Computed values

1. LaPd₂Ga₃ (P6/mmm), gap: HSE06, wavelength: 193, period: 100, width: 30, height: 150: PBEsol, with independent particles n (film, λ = 193 nm) 1.50, imaginary part of the film's refractive index at 193 nm 2.27
2. Ra₂Ge(110) surface (Fm3̄m): r2SCAN meta-GGA surface energy per unit area 0.41 J/m²
3. NaSrZrSbO₆ (F4̄3m): r2SCAN meta-GGA magnetization M 0.00 μ_B/atom
4. BaAg₃Al₂ (Cmcm): r²SCAN+rVV10 formation energy from the elements -0.28 eV per atom
5. ZrTi₃N₄ (Cmmm): r2SCAN meta-GGA K_0 282 GPa
6. Ti₂InN (P6₃/mmc): isotropic Eliashberg theory in r²SCAN superconducting critical temperature T_c (isotropic Migdal–Eliashberg, r2SCAN, with any spin–orbit coupling correction) 1.0 K
7. ZnHPO₄·H₂O (P1): r²SCAN+rVV10 K_0 43 GPa
8. Cu₂ZnSiSe₃S (Cm): r2SCAN meta-GGA formation energy from the elements -0.53 eV per atom
9. 1T-hafnium diselenide, temperature: 300, mass of: Se, mass: 29.3: Boltzmann equation in r²SCAN+rVV10, with Se's mass set to 29.3 directionally averaged κ_L at 300 K from the r2SCAN phonon BTE with one element's mass altered 11.81 W/mK, maximum directional κ_L at 300 K from the r2SCAN phonon Boltzmann transport equation with one element's mass modified 16.37 W/mK, lattice thermal conductivity along the least conductive direction at 300 K (BTE, r2SCAN, one element's atomic mass modified) 2.67 W/mK, lattice thermal conductivity anisotropy κ_max/κ_min at 300 K with one element's mass changed (BTE, r2SCAN) 6.12, r2SCAN BTE isotope-pure κ_ph at T = 300 K, averaged over directions, with one element assigned a different mass 11.91 W/mK, average phonon linewidth-to-frequency ratio at 300 K from the r2SCAN Boltzmann transport equation with the mass of one element modified 4.14 %
10. Bi₂OS₂ (P4/nmm), temperature: 300, carriers: holes, doping: 19: phonons at Γ and the response to a field (r²SCAN+rVV10) ε_s (AMSET input) 136.0, effective polar phonon frequency in energy units 31 meV
11. In4AsP3 (I-42m): an optimally tuned hybrid (PBE-based) tuned short-range Hartree–Fock exchange fraction 21.9 %, Wannier spread Ω of the orbital used for tuning 3.80 Å²
12. PrPt (Cmcm): r2SCAN meta-GGA crystal density 11.35 g cm⁻³, energy relative to competing phases -89 meV per atom, density of states at the Fermi energy 0.64 per eV per atom
13. BaPd₂SnAs (P2₁/m): r2SCAN meta-GGA ρ(300 K) for 8 nm × 8 nm wire from r2SCAN 47.1 μΩ-cm
14. Ti₃WC₄ (I4/mmm): r2SCAN meta-GGA crystal density 7.71 g cm⁻³, energy relative to competing phases 15 meV per atom, cohesive energy (E_coh) 7.35 eV per atom, density of states at the Fermi energy 0.27 per eV per atom
15. GdPd2Al3 (P6/mmm): r2SCAN meta-GGA volume per atom 17.6 Å³/atom; vs observed: volume 17.60 Å³/atom (diffraction)
16. Y₇In₃N₂ (Cmmm): DFT (PBEsol) volume per atom 22.4 Å³/atom
17. B1 zinc sulfide: HISS HISS-predicted energy gap 1.12 eV, offset of the lowest direct gap above the band gap calculated with HISS 2.86 eV; vs observed: ZnS (phase not stated): band gap 3.68 eV (300 K, direct)
18. TlPdF₆ (P1̄): r²SCAN+rVV10 K_0 43 GPa
19. RbHoBr4 (C2/c): the Bethe-Salpeter equation (on r²SCAN's bands) E_b^BSE (lowest singlet exciton) 1.685 eV, energy of the lowest singlet exciton relative to the lowest triplet 137.1 meV, lowest bright exciton oscillator strength for optimally polarised light 0.7 per nm³, total oscillator strength density of the lowest-lying bright exciton 0.23 per nm³, splitting between the lowest singlet and the first non-dark singlet 169 meV, E(first bright exciton) − E(S_1) 363 meV
20. MgZrAg (P4/nmm): r2SCAN meta-GGA crystal density 6.08 g cm⁻³, energy relative to competing phases 5 meV per atom, cohesive energy (E_coh) 3.56 eV per atom, density of states at the Fermi energy 0.32 per eV per atom
21. Ca3Ac2Sn4 (P21/c): r2SCAN meta-GGA K_0 45 GPa
22. HoPtSb (F4̄3m): r2SCAN meta-GGA formation energy from the elements -1.38 eV per atom
23. Bi₄Te₃S₃ (R3m): r²SCAN+D4 crystal density 7.14 g cm⁻³, energy relative to competing phases 14 meV per atom
24. Sc₄Zn₃Ga (R3̄m): r²SCAN, for the best-conducting or the mean polarisation (remark: above a zero of ε1 at 0.87 eV that is too damped to count) lowest plasmon energy for the most conductive or the average polarisation 13.61 eV